CdI2-type ferrous bromide, ↑↑↓; r2SCAN+rVV10; electronic density of states near the Fermi level (within about 0.4 eV) 0.855 states/eV per atom; spin polarization near EF -28.30 %; max. atomic spin moment ms 3.552 μB; relative energy ΔE (FM start = 0) 90.02 meV per Fe atom; vs measured: FeBr2 (CdI2-type, P-3m1): ordered moment 4.4 μB (for Fe)
Cu₄AlInS₆ [Cm, no. 8], +2% strain applied along the [001] axis; r2SCAN meta-GGA; electronic density of states near the Fermi level (within about 0.4 eV) 0.529 states/eV per atom; elastic strain energy 1.907 meV/atom; uniaxial stress (tension positive) 1.591 GPa
W₂Pd₂AgAu [Imma, no. 74]; DFT (PBEsol); electronic density of states near the Fermi level (within about 0.4 eV) 0.448 states/eV per atom
InAl2NAs2 [P3m1], on the lattice of InGa2NAs2; HSE06 hybrid DFT; electronic density of states near the Fermi level (within about 0.4 eV) 0.063 states/eV per atom
NbFe₂Co₈ [C2/m, no. 12]; DFT (PBEsol); electronic density of states near the Fermi level (within about 0.4 eV) 1.171 states/eV per atom; spin polarization near EF -28.95 %; max. atomic spin moment ms 2.429 μB
NbWCu₂Al₄ [C2, no. 5]; HSE06 hybrid DFT; electronic density of states near the Fermi level (within about 0.4 eV) 0.425 states/eV per atom
Fe6CoPtNi4 [Amm2]; HSE06 hybrid DFT; electronic density of states near the Fermi level (within about 0.4 eV) 0.438 states/eV per atom; spin polarization near EF -49.87 %; max. atomic spin moment ms 3.250 μB
C8H6N2O2Te4 [P-1], at 8 GPa; r2SCAN+D3(BJ); electronic density of states near the Fermi level (within about 0.4 eV) 0.044 states/eV per atom